ZnGe2(NH3)2(CH3)2SeS3 (P1) by DD-RSH-CAM with spin-orbit coupling → computed Eg 5.71 eV
Ca2 Cl2 S1 (R-3m) by HSE → computed Eg 4.86 eV
Sr2Sc2O5 (Pbam) by r²SCAN → computed Eg 3.30 eV
Co5Pd3 (Pmmm) by r²SCAN → computed Eg 0.00 eV
Ba3 H5 (P63/mcm) by r²SCAN → computed Eg 0.00 eV
Ba1 Fe2 O4 (R-3m) by r²SCAN+U → computed Eg 1.65 eV
Bi2 Cd1 Cs1 Mn1 (P42/mmc) by r²SCAN → computed Eg 0.00 eV
In3 O6 Y1 (Pmc21) by r²SCAN → computed Eg 1.85 eV
Ge4 Se3 Te1 (R3m) by G0W0 with spin-orbit coupling → computed Eg 0.31 eV
Ag2W6O19 (Cmc21) by HSE → computed Eg 2.96 eV
C1 N4 Ti2 (P-1) by r²SCAN+rVV10 → computed Eg 0.00 eV
Al1 F7 Se1 (P1) by HSE → computed Eg 7.07 eV
F1 Si1 Sn1 (C2/m) by r²SCAN+rVV10 → computed Eg 0.00 eV
Ge1 Mn1 O4 Zn1 (Pnma) by r²SCAN+U+rVV10 → computed Eg 1.67 eV
As1 Ga2 Sb1 (I-42d) by HSE → computed Eg 1.07 eV [lab value: GaAs0.5Sb0.5 (alloy, F-43m): band gap = 0.81 eV]
Cu2 S2 Sr1 (I41/amd) by r²SCAN → computed Eg 2.09 eV
O1 V1 (Pmmn) by r²SCAN → computed Eg 1.57 eV
Co4 Sn5 (C2/m) by r²SCAN → computed Eg 0.00 eV
LiScTe2 (P-3m1), start: r²SCAN by GW (G0W0 from r²SCAN) → computed Eg 1.63 eV
Al2 As1 Mg1 Sb1 Se4 (R3m) by G0W0 with spin-orbit coupling → computed Eg 1.96 eV
Al2 O3 (P61) by HSE → computed Eg 6.34 eV [lab value: Al2 O3 (phase not stated): band gap = 8.7 eV]
Li1 N4 Y1 Zr2 (R-3m) by HSE → computed Eg 2.34 eV
Ag1 Cu1 Se4 Si1 Sr1 (I-4) by DD-r²SCANH with spin-orbit coupling → computed Eg 1.68 eV
Ga2 Ge1 N4 Zn1 (Pmn21) by r²SCAN → computed Eg 2.32 eV [lab value: Ga2 Ge1 N4 Zn1 (alloy, P63mc): band gap = 3.02 eV]
MnFe3In3GaO12 (Cmcm) by r²SCAN+U → computed Eg 1.71 eV
O7 Sn1 Ti1 W1 (P21/c) by r²SCAN+rVV10 → computed Eg 2.76 eV
Ga1 In1 S1 Se1 (R3m) by HSE → computed Eg 1.69 eV
Br2 Co1 (Pnnm) by HSE → computed Eg 3.32 eV [lab value: Br2 Co1 (P-3m1): band gap = 3.0 eV (film, 1 layer, scanning tunnelling spectroscopy)]
Rh2ZrS5 (C2/c) by r²SCAN+rVV10 → computed Eg 0.00 eV
Ca4MgCdNiS7 (R3m) by HSE → computed Eg 2.62 eV
Fe3 Mn1 Mo1 Ta1 (P63mc) by r²SCAN → computed Eg 0.00 eV
Mn1 Mo1 O4 (Cmcm) by r²SCAN → computed Eg 2.14 eV